Crystal  Space group  Case  Theory  Remark  Result  expt.
Ga₂Al₃P₃As₂  Cm  -  DFT (PBE)  -  directionally averaged hole effective mass (harmonic mean) 0.239 m₀  -
Cr₂MoO₉  P4/mmm  -  AM05  doubtful  near-Fermi-level density of states (DOS, window half-width ≈ 0.4 eV) 0.465 states/eV per atom  -
BiSbSe3  R3m  +0.5% biaxial strain in the (0001) plane  PBE+D3(BJ)  -  V/N 27.3 Å³/atom  -
W2SeTe3  P3m1  -  optB88-vdW  -  V/N 25.4 Å³/atom  -
PtCoGeSi  Pm  -  DFT (PBEsol)  -  V/N 13.7 Å³/atom  -
YCl₃ (yttrium trichloride)  P6₃/m  -  WC  doubtful: it includes the strain energy of another functional's geometry  enthalpy of formation -2.37 eV/atom  YCl3 (monoclinic, C2/m): formation enthalpy -1000 kJ/mol (298 K)
SnSiSSe3  P3m1  -  rev-vdW-DF2  -  directionally averaged hole effective mass (harmonic mean) 0.482 m₀  -
AgCrTe₂  R3m  (0001) biaxial strain, ε∥ = +3%, ε⊥ = 0  revPBE+U  -  maximum local spin moment 3.706 μ_B  -
AlB3As4  P-43m  -4.5% biaxial strain in the (001) plane  RPBE+D3  -  V/N 15.2 Å³/atom  -
Y2InGaO6  R3  -  DFT (PBEsol)  -  V/N 12.7 Å³/atom  -
As₂S₃ (arsenious sulfide)  -  two-dimensional crystal, uniaxial strain of +2% in the sheet plane, transverse to the shortest primitive vector, no Poisson relaxation  HSE06@PBE  -  ionization potential 6.27 eV  -
SnGeSSe  P2₁/m  -0.5% biaxial strain parallel to (001)  HSE06@PBE  -  computed Eg 0.93 eV  -
zinc-blende GaP  F-43m  -  PET-MAD-S 1.6 (machine-learned potential)  -  V/N 20.2 Å³/atom  volume 20.24 Å³/atom (diffraction)
ordered Hg₀.₂₅Zn₀.₇₅S  Pm  at a pressure of 4.5 GPa  DFT (PBEsol)  -  longest Zn bond length in the first coordination shell 2.311 Å; volume change -5.359 %  -
W₃Mo₃Co₇  R3m  +2% uniaxial strain parallel to [0001]  DFT (PBEsol)  -  net spin moment 0.14 μB/atom  -
Zr₃AlN  Cmcm  -1.5% biaxial strain parallel to (001)  SevenNet-0 (machine-learned potential)  -  V/N 17.4 Å³/atom  -
CaGd2Au7Si4  Pnnm  -  PBE+U  -  unit cell dimension a 9.348 Å; length of lattice vector b 13.39 Å; unit-cell edge length c 4.340 Å  -
ordered PbS₀.₇₅Se₀.₂₅  R3̄m  -1.6% uniaxial strain parallel to [0001]  DFT (PBE)  -  V/N 27.7 Å³/atom  -
MoTe2  -  sheet, +0.5% biaxial strain in its plane  r2SCAN meta-GGA  -  conduction band minimum below the vacuum level 4.01 eV  -
bcc elemental ruthenium  -  -  EAM (force field)  -  V/N 13.4 Å³/atom  Ru (P63/mmc): volume 13.57 Å³/atom (diffraction)
elpasolite Rb₂KScF₆  -  -  WC  -  CBM effective mass 0.52 m₀  -
TlAlSb₂  P4̄m2  -  SevenNet-l3i5 (machine-learned potential)  -  elastic constant C44 12.13 GPa; Poisson's ratio (Hill) 0.370; polycrystalline longitudinal sound velocity 2.982 km/s; transverse elastic wave velocity in the polycrystal 1.356 km/s; Debye temperature derived from elastic moduli 140.1 K  -
RbCl  P63/mmc  -  DFT (PBEsol)  -  V/N 43.3 Å³/atom  RbCl (Fm-3m): volume 35.63 Å³/atom (diffraction)
ordered WS₀.₅Se₁.₅  P3̄m1  -  DFT-LDA  -  computed Eg 0.51 eV  -
CdGeNBi  P3m1  -  DFT (PBE)  -  near-Fermi-level density of states (DOS, window half-width ≈ 0.2 eV) 0.162 states/eV per atom; mean magnitude of the group velocity on the Fermi surface 3.420 10⁵ m/s  -
MnZr₂MoB₈  Pmmm  -  PET-OMat-S (machine-learned potential)  -  G_VRH 189.9 GPa; VRH Young's modulus 454.1 GPa; Poisson's ratio (Hill) 0.195; polycrystalline longitudinal sound velocity 8.945 km/s; transverse elastic wave velocity in the polycrystal 5.505 km/s; Debye temperature derived from elastic moduli 860.9 K  -
In₂GaBAs₄  Pm  -  DFT (PBEsol)  -  enthalpy of formation 0.00 eV/atom  -
Sb₂Te₃ (diantimony tritelluride)  R3̄m  (0001) biaxial strain, ε∥ = +2%, ε⊥ = 0  PBE+D3(BJ)  -  ⟨dNN⟩ 3.062 Å; shortest bond length from Te to its first coordination sphere 3.032 Å; longest Te bond length in the first coordination shell 3.181 Å  -
ordered W₀.₂₅Mo₀.₇₅N  P6̄m2  -  DFT (PBEsol)  -  enthalpy of formation -0.57 eV/atom  -
Sr₂TiSnO₆  Fm3̄m  at a pressure of 4.5 GPa  DFT (PBE)  -  computed Eg 3.16 eV  -
Ge₂SbGaTe₅  P3m1  -1.6% biaxial strain parallel to (0001)  rev-vdW-DF2  -  unit cell dimension a 4.127 Å; unit-cell edge length c 17.06 Å; crystal density 6.430 g cm⁻³; ⟨dNN⟩ 2.911 Å; shortest bond length from Ge to its first coordination sphere 2.912 Å; longest Ge bond length in the first coordination shell 2.996 Å  -
InSbSe₃  R3m  -  PBE+D3(BJ)  -  CBM effective mass 0.20 m₀  -